DFT results

| Crystal | Symmetry | Case | Theory | Result | experiment |
|---|---|---|---|---|---|
| CuPt-ordered copper gallium sulfide | - | - | PBEsol+D3 | volume 16.7 Å³ per atom | CuGaS2 (I-42d): volume 18.72 Å³/atom (diffraction) |
| germanium selenide (GeSe) | Cmcm | - | HSE06@PBE | calculated band gap 0.79 eV | GeSe (Pnma): band gap 1.0 eV (single crystal, optical absorption) |
| AgCuAs2S2 | Pmn21 | +0.5% biaxial strain in the (001) plane | MACE-MPA-0 (machine-learned potential) | volume 22.2 Å³ per atom | - |
| V$_{3}$TaN$_{4}$ | R$\bar{3}$m | at 1.5 GPa | PET-OMat-S (machine-learned potential) | volume 9.3 Å³ per atom | - |